Relaxed structures from a DFT study of interstitial C in La2O3 (P-3m1)

They can include metastable forms and reference structures, such as a clean host or a free molecule. Learned potentials proposed many of the starting structures, and made any amorphous part.

A periodic cell (CLa24O36, atomic moments summing to 1.2 μB), relaxed in r2SCAN with forces of up to 0.36 eV/Å left:
61
Lattice="7.8705 0 -6.1266 -3.9353 6.8161 -6.1266 3.9353 6.8161 6.1266" pbc="T T T"
O 5.923 5.677 -8.264
O 3.975 9.167 -8.267
O 1.917 5.682 -8.188
La 3.934 4.557 -7.58
La 2.033 7.994 -7.628
La 5.912 7.958 -7.607
O 1.989 3.437 -6.127
O 5.973 3.418 -6.118
O 0.012 6.932 -6.144
O 3.965 6.872 -6.14
O 5.885 10.206 -6.071
O 7.493 12.949 -5.996
La 4.053 2.298 -4.689
La 1.997 5.691 -4.656
La 0.002 9.039 -4.668
La -1.987 5.685 -4.556
La 5.943 5.738 -4.626
La 3.931 9.086 -4.611
La 7.861 9.144 -4.614
La 7.929 2.408 -4.549
La 5.769 12.418 -4.449
O 5.999 1.11 -3.977
O -0.001 4.605 -4.023
O 3.98 4.584 -4.014
O 1.986 7.943 -3.958
O 7.901 4.648 -3.949
O -1.966 7.956 -3.888
O 5.918 7.99 -3.921
O 3.833 11.305 -3.863
O 7.853 11.346 -3.81
O 0.042 2.344 -2.319
O 4.083 2.355 -2.277
O 9.892 5.724 -2.256
O 1.997 5.678 -2.202
O 5.929 5.72 -2.169
O 0.019 9.041 -2.205
O 1.948 12.559 -2.209
O 3.936 9.088 -2.106
O 7.902 9.08 -2.114
La 2.107 1.262 -1.666
La 9.887 7.993 -1.589
La 0.024 11.279 -1.639
La 0.03 4.553 -1.526
La 3.985 4.579 -1.53
La 7.924 4.62 -1.483
La 1.972 7.934 -1.515
La 5.911 7.983 -1.485
La 3.863 11.376 -1.445
C 0.282 0.392 -0.154
O 1.994 3.43 -0.058
O 5.935 3.414 -0.015
O 7.912 6.724 0.032
O 3.949 6.81 0.002
O 0.02 6.851 -0.012
O 1.92 10.301 -0.032
La 3.983 9.127 1.444
La 2.002 5.736 1.465
La 5.894 5.692 1.474
O 5.985 8.003 2.048
O 3.944 4.513 2.092
O 1.984 8.018 2.117

A periodic cell (CLa24O36, charge +1, atomic moments summing to 0.6 μB), relaxed in r2SCAN with forces of up to 0.28 eV/Å left:
61
Lattice="7.8705 0 -6.1266 -3.9353 6.8161 -6.1266 3.9353 6.8161 6.1266" pbc="T T T"
O 1.926 5.701 -8.334
O 4.051 9.113 -8.293
O 5.871 5.664 -8.246
La 2.139 8.002 -7.736
La 3.897 4.526 -7.595
La 6 7.955 -7.595
O 2.018 3.442 -6.146
O 5.938 3.397 -6.123
C 0.437 6.565 -6.125
O 3.957 6.78 -6.083
O 1.957 10.148 -6.113
O 5.96 10.232 -6.122
O -0.608 7.193 -6.032
La 3.939 8.992 -4.658
La 4.022 2.211 -4.637
La 8 2.275 -4.647
La 5.989 5.631 -4.607
La 7.863 9.089 -4.621
La 5.897 12.486 -4.638
La 2.189 5.549 -4.484
La -2.053 5.639 -4.502
La 0.07 9.203 -4.487
O 6.021 1.14 -3.996
O 5.937 7.907 -3.966
O 3.944 11.278 -4.027
O 4.093 4.443 -3.881
O 7.955 4.544 -3.949
O 0.035 4.659 -3.95
O -1.877 7.95 -3.859
O 1.953 7.871 -3.916
O 7.834 11.339 -3.918
O -0.069 2.365 -2.266
O 3.982 2.156 -2.177
O 9.897 5.716 -2.158
O 3.957 8.99 -2.199
O 7.872 9.071 -2.167
O 2.077 12.561 -2.197
O 2.075 5.601 -2.1
O 5.982 5.644 -2.127
O 0.088 9.151 -2.096
La 1.841 1.249 -1.68
La 3.962 11.212 -1.634
La 7.974 4.549 -1.5
La 0.007 4.595 -1.489
La 1.995 7.871 -1.484
La 5.93 7.902 -1.495
La 9.851 7.987 -1.519
La 0.082 11.441 -1.459
La 4.038 4.451 -1.441
O 0.046 6.787 -0.05
O 0.057 0.029 -0.038
O 1.988 3.374 0.01
O 3.966 6.784 -0.007
O 7.932 6.812 0.042
O 2.04 10.312 0.039
La 3.909 9.177 1.436
La 2.027 5.707 1.511
La 5.957 5.716 1.485
O 1.975 7.974 2.123
O 5.88 8.009 2.075
O 4.002 4.611 2.216

A periodic cell (CLa48O72, charge +1, atomic moments summing to 0.6 μB), relaxed in r2SCAN:
121
Lattice="-11.8058 -6.8161 0 0 -13.6322 0 -7.8705 0 12.2532" pbc="T T T"
O -7.84 -13.636 0.022
O -9.834 -10.222 -0.001
O -1.986 -10.236 0.008
O -1.964 -3.372 0.008
O -7.869 -6.827 0.055
La -11.879 -18.132 1.428
La -9.826 -14.792 1.497
La -5.89 -14.782 1.518
La -7.862 -11.422 1.456
La -3.955 -11.366 1.509
La -11.778 -11.338 1.502
La -9.809 -7.947 1.493
La -5.917 -7.941 1.496
La -1.993 -7.934 1.498
La -7.87 -4.568 1.493
La -3.887 -4.51 1.455
La -1.958 -1.119 1.508
O -11.822 -15.864 2.132
O -7.866 -9.152 2.129
O -1.933 -5.665 2.143
O -9.907 -5.645 2.089
O -5.851 -5.644 2.126
O -7.863 -15.94 2.172
O -9.845 -12.522 2.151
O -5.895 -12.522 2.178
O -1.996 -12.496 2.159
O -11.774 -9.064 2.171
O -3.957 -9.079 2.164
O -3.916 -2.257 2.175
O -11.914 -18.105 3.872
O -13.798 -14.744 3.945
O -7.87 -11.44 3.922
O -9.769 -7.907 3.946
O -5.951 -7.92 3.925
O -7.878 -4.622 3.945
O -3.864 -4.513 3.921
O -9.834 -14.796 3.951
O -5.897 -14.802 3.975
O -3.959 -11.352 3.961
O -11.772 -11.34 3.958
O -13.751 -7.938 3.964
La -7.868 -9.238 4.516
La -10.015 -5.578 4.454
La -5.775 -5.605 4.516
La -13.811 -19.292 4.613
La -11.841 -15.872 4.6
La -7.869 -15.949 4.608
La -13.729 -12.476 4.605
La -9.839 -12.54 4.604
La -5.897 -12.536 4.622
La -11.766 -9.057 4.608
La -3.96 -9.076 4.605
La -3.895 -2.253 4.617
O -13.774 -17.036 6.114
O -9.861 -17.047 6.11
O -15.727 -13.65 6.141
O -11.802 -13.627 6.105
O -7.868 -13.635 6.125
O -13.767 -10.22 6.123
O -9.819 -10.183 6.132
O -5.882 -10.229 6.134
C -7.468 -7.058 6.118
O -15.739 -6.817 6.135
O -11.803 -6.792 6.103
O -5.922 -3.444 6.126
O -8.512 -6.432 6.213
La -15.706 -18.214 7.647
La -13.727 -14.779 7.629
La -9.836 -14.731 7.624
La -15.77 -11.386 7.636
La -11.831 -11.368 7.628
La -7.866 -11.315 7.637
La -13.807 -7.968 7.642
La -11.774 -4.555 7.645
La -5.9 -1.101 7.643
La -9.946 -8.011 7.733
La -5.72 -8.049 7.747
La -7.869 -4.412 7.734
O -11.777 -15.907 8.284
O -13.786 -12.503 8.28
O -9.835 -12.465 8.271
O -5.905 -12.473 8.298
O -15.765 -9.105 8.286
O -11.861 -9.108 8.326
O -7.855 -9.003 8.305
O -13.748 -5.702 8.3
O -5.964 -5.722 8.305
O -7.868 -2.204 8.323
O -15.633 -15.972 8.352
O -9.818 -5.689 8.369
O -15.725 -18.211 10.111
O -17.632 -14.798 10.13
O -13.747 -14.765 10.08
O -9.84 -14.74 10.065
O -15.765 -11.381 10.072
O -11.816 -11.369 10.069
O -7.873 -11.319 10.075
O -13.801 -7.963 10.099
O -9.881 -7.985 10.117
O -17.696 -7.926 10.096
O -11.797 -4.539 10.103
O -7.865 -4.481 10.114
La -17.717 -19.288 10.75
La -11.786 -15.889 10.736
La -17.731 -12.506 10.75
La -13.773 -12.509 10.734
La -9.848 -12.482 10.726
La -15.759 -9.107 10.742
La -7.856 -9.051 10.746
La -13.749 -5.695 10.75
La -15.674 -15.94 10.807
La -11.847 -9.115 10.788
La -9.825 -5.683 10.756
La -7.874 -2.211 10.786
O -17.705 -17.032 12.246
O -13.762 -17.02 12.249
O -11.805 -13.63 12.247
O -7.901 -13.625 12.219
O -13.77 -10.254 12.236
O -7.858 -6.808 12.189
O -11.805 -6.817 12.251
